K₃LaIrO₆ (#167) / PBEsol / cell volume per atom 16.7 Å3/atom
NiPt₂ (#164), without spin polarization / r²SCAN+rVV10 / cell volume per atom 13.7 Å3/atom
U16Zr16C31 (R3m), no spin / r2SCAN / cell volume per atom 14.3 Å3/atom
Mg₈Rh₅ (#227) / r2SCAN / cell volume per atom 16.6 Å3/atom
SbB₄As₃O₁₆ (#81) / r2SCAN / cell volume per atom 11.8 Å3/atom
CdGa2Se4 (R3) / r²SCAN+rVV10 / cell volume per atom 27.0 Å3/atom [expt.: CdGa2Se4 (I-4): volume = 25.28 Å³/atom (diffraction)]
CdNiSi₂O₆ (#15) / r²SCAN+U / cell volume per atom 11.0 Å3/atom
Cs₂GeSb₂ (#72) / r2SCAN / cell volume per atom 44.8 Å3/atom
BaAl5Si2 (P4/mmm) / PBEsol / cell volume per atom 20.5 Å3/atom
CsCeZnS₃ (#63) / r2SCAN / cell volume per atom 29.5 Å3/atom
Zr₃TiIn₄Si₆Te₂ (#38) / r²SCAN+rVV10 / cell volume per atom 20.3 Å3/atom
Sc₂ThN₃ (#164) / r2SCAN / cell volume per atom 13.3 Å3/atom
Sc₃₇Si₃₀S₇ (#35) / r2SCAN / cell volume per atom 18.9 Å3/atom
MgPt₃Al₄ (#166) / r2SCAN / cell volume per atom 16.8 Å3/atom
Ta₅H₄S₂ (#139) / r2SCAN / cell volume per atom 11.7 Å3/atom
MgZr₄O₉ (#12) / r2SCAN / cell volume per atom 11.8 Å3/atom